Computed values

Crystal, Symmetry, Case, Method, Remark, Result, measured
hexagonal BaSrV2S6, P-6m2, -, HSE06, -, magnetic moment per atom 0.20 μ_B/atom, -
rhombohedral Al4C2Ge, R3m, -, PBE, -, ΔEf 0.12 eV/atom, -
C15 TiCo2, -, -, LDA, -, density of states within about 0.2 eV of the Fermi energy 1.319 states/eV per atom, -
orthorhombic Na2MnCl4, Pbam, uniaxial strain ε = +1.5% along [001], PBE, doubtful, average electron effective mass 2.98 mₑ, -
Os2CdZn4Ga, R-3m, -, PBE, -, volume per atom 14.9 A^3/atom, -
orthorhombic YSc2InN4, Pmm2, -, PBEsol, -, calculated lowest direct bandgap 0.675 eV, -
orthorhombic Re3Fe3Ni2, Amm2, in the unit cell of Re3Fe3Pt2, PBE, -, magnetic moment per atom 0.76 μ_B/atom, -
rhombohedral In3Ga2P4As, R3m, uniaxial strain ε = +0.75% along [0001], PBE, -, volume per atom 24.9 A^3/atom, -
VSSe, -, "nanosheet, in the unit cell of TiSSe", RPBE, doubtful, density of states within about 0.2 eV of the Fermi energy 0.511 states/eV per atom; spin polarization ratio near the Fermi energy 86.67 %, -
1T-RhTe2, P-3m1, -, LDA, -, density of states within about 0.2 eV of the Fermi energy 0.543 states/eV per atom; mean Fermi speed 6.501 10⁵ m/s, -
YP, P63/mmc, -, r2SCAN, doubtful: it includes the strain energy of another functional's geometry, total energy with respect to the NaCl-type structure 246.5 meV atom⁻¹, -
tetragonal LaAgSb2, P4/nmm, -1.2% equibiaxial strain in (100), r2SCAN, -, unit-cell edge length c 10.93 Å; mass density 7.703 g/cm³; mean nearest-neighbour distance 3.025 Å; distance from antimony to the closest atom in its first coordination shell 2.859 Å; largest Sb–ligand distance in the first coordination shell 3.421 Å; strain perpendicular to the (100) plane 0.895 %, "unstrained LaAgSb2 (tetragonal layered, P4/nmm): a = 4.394, c = 10.868 Å (single crystal, 240 K, single-crystal X-ray diffraction)"
monoclinic CoPt2NiSi4, Pm, uniaxial strain ε = -3% along [001], PBEsol, -, density of states within about 0.2 eV of the Fermi energy 0.258 states/eV per atom; E(ε) − E(0) 8.023 meV atom⁻¹; uniaxial stress (tension positive) -6.246 GPa, -
monoclinic SnSiO4, P2, -, rigid-ion Morse (force field), -, volume per atom 16.0 A^3/atom, -
rhombohedral ScIn2AlO6, R3, -, PET-OMat-S (machine-learned potential), -, volume per atom 11.7 A^3/atom, -
cubic CaLaTi2O6, Fm-3m, at a pressure of 1.5 GPa, SevenNet-0 (machine-learned potential), -, volume per atom 12.0 A^3/atom, -
Hf2ZrTi2N5, R-3m, +1.5% uniaxial strain along [0001], PBE, -, volume per atom 11.0 A^3/atom, -
cubic CuSe, F-43m, -, PBEsol, -, mass density 5.987 g/cm³; mean nearest-neighbour distance 2.342 Å; lattice parameter a 5.408 Å; Se-site bond length averaged over the 4 nearest neighbours 2.342 Å, "CuSe (klockmannite, P63/mmc): density = 5.99 g/cm³ (natural mineral)"
Sr2PbNbO6, I4/m, -, MACE-MPA-0 (machine-learned potential), -, volume per atom 15.3 A^3/atom, -
MgCo6Ge3Si3, P-6m2, -, WC, doubtful: it includes the strain energy of another functional's geometry, ΔEf -0.43 eV/atom, -
hexagonal Ag4CuAl5, P-6m2, at a pressure of 3 GPa, AM05, -, calculated energy gap 0.00 eV, -
wurtzite AlN, P63mc, -, mBJ, -, average electron effective mass 0.34 mₑ, -
cubic perovskite SrNbO3, Pm-3m, uniaxial strain ε = -0.5% along [110], PBE, -, E(ε) − E(0) 0.192 meV atom⁻¹; uniaxial stress (tension positive) -0.878 GPa, -
trigonal ScAl2N3, P3m1, -1% equibiaxial strain in (0001), PBE0, -, calculated energy gap 4.95 eV, -
zircon (ZrSiO4), -, "uniaxial [110] strain of -4.5%, laterally clamped", r2SCAN, -, εs 11.6, "unstrained ZrSiO4 (zircon, I41/amd): static permittivity = 12 (293 K)"
natrite (Na2CO3), -, -, revPBE+D3, -, average electron effective mass 0.63 mₑ, -
trigonal HfSnS2Se2, P3m1, -, GW (G0W0@LDA), -, calculated lowest direct bandgap 1.859 eV, -
trigonal Ge5Si, P-3m1, -2% equibiaxial strain in (0001), GFN1-xTB (tight binding), -, calculated energy gap 0.00 eV, -
ScNbO4, Cmmm, -, HSE06, -, calculated energy gap 3.48 eV, "ScNbO4 (monoclinic wolframite-type, P2/c): band gap = 4.8 eV (powder, UV-vis diffuse reflectance)"
tetragonal Cd2SSe, P-4m2, -, PET-OMat-S (machine-learned potential), -, lowest q = 0 optical phonon frequency ν_opt (minus sign if imaginary) 48.63 1/cm, -
monoclinic Pb3ZrTi2O9, Pm, -, r2SCAN, doubtful, direction-averaged hole mass mh (harmonic mean) 0.541 mₑ, -
Ti2PtNiSi2, Pmn21, -, PBEsol, -, largest Ni–ligand distance in the first coordination shell 2.885 Å, -